With r²SCAN+rVV10, we obtain for Li2AgAs in P6_3/mmc, hexagonal an energy of formation of -0.54 eV/atom.
In the lab, CeAl (Cmcm) shows a formation enthalpy of -92.01 kJ/mol (powder, 300 K, direct isoperibol calorimetry). With r2SCAN, we obtain for B2 CeAl an energy of formation of -0.35 eV/atom.
With r2SCAN, we obtain for Ba5SrSi2O10 in Fmm2 an energy of formation of -3.16 eV/atom.
With r2SCAN, we obtain for MgFeAs in P-62m an energy of formation of -0.28 eV/atom.